Formula; Symmetry; System; Functional; Remark; Result; observed
orthorhombic copper(II) fluoride; No. 61; under uniaxial strain of +1% in the [100] direction; r2SCAN+D3(BJ); -; net spin moment 0.00 Bohr magnetons per atom; -
rhombohedral AsCd2I; No. 160; -; DFT (PBE); -; cell volume per atom 36.5 Å^3/atom; -
vanadium dioxide(B); -; -; r2SCAN meta-GGA; doubtful: it includes the strain energy of another functional's geometry; heat of formation -2.67 eV/atom; VO2 (α): formation enthalpy = -713.7 kJ/mol (298 K)
AgBiCl4; -; two-dimensional structure; DFT-LDA; -; VBM depth below vacuum 6.20 eV; -
rhombohedral In2N7Sc5; No. 166; -; WC; -; conduction-band effective mass 0.47 m0; -
trigonal Hf3Se2Te6W; No. 156; at the lattice parameters of WMo3Se2Te6; LAK; -; electronic density of states near the Fermi level (within about 0.4 eV) 0.547 states/eV per atom; -
trigonal CdS2Zn; No. 156; -; HSEsol; -; computed bandgap energy 2.34 eV; -
hexagonal ErZn5; No. 191; -; MACE-MPA-0 (machine-learned potential); -; heat of formation -0.27 eV/atom; -
ZnBeSeTe; P3m1; -; r2SCAN meta-GGA; -; "elastic modulus C13 28.71 GPa; elastic modulus C33 139.5 GPa; elastic modulus C44 28.86 GPa; ν_VRH 0.259; longitudinal wave velocity of the polycrystalline aggregate 4.600 km/s; transverse sound velocity vt of the polycrystalline aggregate 2.622 km/s"; -
beta-GaS; P63/mmc; +0.75% uniaxial strain along [1-100]; PBE+D3(BJ); -; static εr 8.9; unstrained GaS (P63/mmc): static permittivity = 8.63 (average over crystal directions)
InGaPAs; Cm; -; GW (G₀W₀@PBE); -; computed bandgap energy 0.72 eV; -
trigonal N2NbRu; No. 156; -; MACE-MPA-0 (machine-learned potential); -; "elastic modulus C11 248.5 GPa; elastic modulus C12 191.9 GPa; elastic modulus C13 126.4 GPa; elastic modulus C33 160.9 GPa; elastic modulus C44 -3.32 GPa"; -
tetragonal CrN5Ti4; No. 87; -; r2SCAN meta-GGA; -; "electronic density of states near the Fermi level (within about 0.2 eV) 0.436 states/eV per atom; spin polarization near EF 9.52 %; maximum local spin moment 2.608 μB"; -
Ni4MgGe; P-6m2; -; DFT (PBEsol); -; cell volume per atom 11.7 Å^3/atom; -
tetragonal scandium phosphate; No. 82; +2.4% biaxial strain parallel to (001); HSEsol; -; computed minimum direct band gap 6.657 eV; -
B31 nickel monosilicide; -; [100]–[010] shear strain: +2.25%; DFT (PBE); -; computed bandgap energy 0.00 eV; unstrained NiSi (Pnma): band gap = 0 eV (metallic, no gap)
trigonal BrMg2P; No. 156; -3.6% biaxial strain parallel to (0001); DFT (PBE); -; computed minimum direct band gap 1.510 eV; -
Cr2MnSb3; P-3m1; -1% biaxial strain in the (0001) plane; DFT (PBEsol); -; computed bandgap energy 0.00 eV; -
tetragonal germanium disulfide; No. 122; at the lattice parameters of SiS2; DFT-LDA; -; "lowest zone-center optical phonon frequency (negative if imaginary) 101.3 cm-1; mean clamped-ion dielectric constant 7.103"; -
tetragonal aluminum phosphate; No. 82; under biaxial strain of -2.25% in the (001) plane, other dimensions fixed; MACE-MPA-0 (machine-learned potential); without LO-TO splitting; ω_max(Γ) 1072 cm-1; -
trigonal C2SiTi; No. 156; +3% biaxial strain parallel to (0001); DFT (PBEsol); -; cell volume per atom 12.0 Å^3/atom; -
cubic perovskite AgF3Mg; -; -; DFT (PBEsol); -; "Voigt–Reuss–Hill shear modulus 39.43 GPa; E_Hill 103.0 GPa; elastic modulus C11 160.7 GPa; elastic modulus C12 52.40 GPa; elastic modulus C44 31.82 GPa"; -
BaPbHf2O6; P4/mmm; -2.4% biaxial strain in the (001) plane; HSE06@PBE; -; computed minimum direct band gap 4.762 eV; -
monoclinic InO6Sc3; No. 8; -; DFT (PBEsol); -; average distance from the Sc site to its first coordination shell 2.088 Å; -
orthorhombic molybdenum trioxide; -; under uniaxial strain of +2% in the [100] direction; rev-vdW-DF2; -; "lattice constant a 14.42 Å; b-axis length 3.697 Å; c-axis length 3.896 Å; crystallographic density Dx 4.604 g/cc; mean nearest-neighbour (NN) spacing 1.770 Å; d_min(Mo–first shell) 1.684 Å"; "MoO3 (Pnma): a = 13.864, b = 3.698, c = 3.958 Å (powder X-ray diffraction, on the paper's own axes); unstrained MoO3 (molybdite, Pnma): density = 4.71 g/cm³ (299 K, X-ray density)"
cubic O3SrV; No. 221; -; PW91; doubtful; net spin moment 0.09 Bohr magnetons per atom; -
orthorhombic B2N3Sc; No. 63; at a pressure of 4 GPa; rev-vdW-DF2; -; conduction-band effective mass 0.61 m0; -
hexagonal C2SiZr; No. 186; -; MACE-MPA-0 (machine-learned potential); without LO-TO splitting; ω_max(Γ) 659 cm-1; -
orthorhombic IrMoNi5W; No. 38; -; PET-OMat-S (machine-learned potential); -; bulk elastic modulus 245 GPa; -
zinc telluride; -; -; PET-MAD-S 1.6 (machine-learned potential); -; cell volume per atom 28.5 Å^3/atom; volume = 28.22 Å³/atom (diffraction)
Sr2FeSeO6; Fm-3m; -; DFT (PBEsol); -; "crystallographic density Dx 5.713 g/cc; mean nearest-neighbour (NN) spacing 2.098 Å; lattice constant a 7.786 Å; ⟨d⟩ from the Se site to its 6 NNs 1.929 Å"; -
CdPSe3; -; sheet; DFT (PBEsol); without LO-TO splitting; ω_max(Γ) 458 cm-1; -